Computed values

Crystal, Symmetry, Case, Functional, Remark, Result, experiment
TiPt4Al3, P4/mmm, -, r²SCAN, -, mass density 12.76 g/cc; avg. NN distance r_NN 2.690 Å; lattice parameter along the a axis 4.587 Å; c lattice constant 5.624 Å; average nearest-neighbor distance at the 8-coordinate Pt site 2.690 Å, -
CsMgRhCl6, P312, -, LDA, -, "orientationally averaged electronic relative permittivity ε_r,∞ 3.186; long-wavelength index of refraction (isotropic average) 1.785; n_e − n_o -0.190", -
Ba2Zn4AlGaSn2, "Amm2, orthorhombic", -, HSE, -, atomic volume 24.3 Å³/atom, -
Te2AsPSe, "C2/m, monoclinic", -, r²SCAN+D3(BJ), -, calculated VBM–CBM gap 0.46 eV, -
NbZnIn2, "P4/mmm, tetragonal", -, MACE-MPA-0 (machine-learned potential), -, C44 71.49 GPa; ν_H 0.301; isotropic aggregate V_P 4.376 km s⁻¹; polycrystalline shear wave velocity 2.336 km s⁻¹; Θ_D (elastic) 292.3 K, -
SrAl4S7, C2/c, -2% uniaxial strain along [010], LDA, -, calculated lowest direct band-gap energy E_dir 2.557 eV, -
ZrRhP, "F-43m, cubic", -, BLYP, -, hole effective mass (harmonic mean over directions) 0.362 m_e; shear modulus (VRH average) 51.82 GPa; VRH-averaged elastic modulus E 138.8 GPa; C11 191.9 GPa; C12 120.0 GPa, -
Y3Hf2ZrP6, "C2/m, monoclinic", -, BEEF-vdW, -, atomic volume 20.1 Å³/atom, -
Ti2AgAl3, Cmmm, -, GGA-PBEsol, -, atomic volume 15.8 Å³/atom, -
FeGa2, "Fm-3m, cubic", -, PET-OMat-S (machine-learned potential), not the ground state, atomic volume 15.8 Å³/atom, -
HfTaPdSb3, "I212121, orthorhombic", -, GGA-PBEsol, -, heat of formation -0.34 eV per atom, -
BaPdO3, "P6322, hexagonal", constrained to the CaPdO3 lattice, SG4, -, calculated VBM–CBM gap 1.58 eV, -
Cu2CdGeTe4, I-42m, -, ωB97X, -, calculated VBM–CBM gap 4.70 eV, -
Ba3OS2, P-3m1, -, LDA, -, average electron effective mass 0.44 m_e, -
AgMgSn, "I4mm, tetragonal", constrained to the AgInSn lattice, r²SCAN, -, avg. NN distance r_NN 3.032 Å; average nearest-neighbor distance at the 12-coordinate Mg site 3.177 Å, -
SnSi5, I-4m2, -, GGA-PBEsol, -, atomic volume 22.1 Å³/atom, -
Sr3SiO, "Imma, orthorhombic", -, HSE, -, calculated VBM–CBM gap 0.60 eV, "Sr3SiO (Pnma): optical gap 0.84 eV (from a Tauc plot for a direct gap, at room temperature, by diffuse reflectance, on a pressed powder)"
2H-YCuO2, P63/mmc, +1% biaxial strain in the (0001) plane, MACE-MPA-0 (machine-learned potential), -, total energy per atom referenced to zero strain 1.822 meV/atom; mean in-plane stress σ_∥ (positive = tensile) 1.837 GPa, -
Na3Ag3As2, "R-3m, rhombohedral", -, BLYP, -, atomic volume 25.4 Å³/atom, -
Pb2SnSe2Te, "Immm, orthorhombic", -, r²SCAN, doubtful: the gap is so narrow that the bands may be crossed or inverted, calculated VBM–CBM gap 0.06 eV, -
BaInPdCd, R3m, -, HSEsol, -, Θ_D (elastic) 185.5 K, -
Mg2B, "P-3m1, trigonal", -, r²SCAN, -, N(E) within ~0.2 eV of E_F 0.264 states/eV per atom; shear modulus (VRH average) 44.37 GPa; VRH-averaged elastic modulus E 109.3 GPa; C11 188.9 GPa; C12 35.13 GPa; C13 20.12 GPa, -
LiRuBr6, R-3, -, GGA-PBEsol, not the ground state; doubtful, shear modulus (VRH average) 12.64 GPa; VRH-averaged elastic modulus E 32.54 GPa; C11 43.08 GPa; C12 16.67 GPa; C13 15.78 GPa; C33 47.30 GPa, -
CdGa2O4, "Imma, orthorhombic", -, HISS, -, hole effective mass (harmonic mean over directions) 1.126 m_e; shear modulus (VRH average) 81.50 GPa; VRH-averaged elastic modulus E 215.5 GPa; maximum zone-centre vibrational frequency of the computational cell 731.6 cm⁻¹; ν_H 0.322; isotropic aggregate V_P 6.793 km s⁻¹, -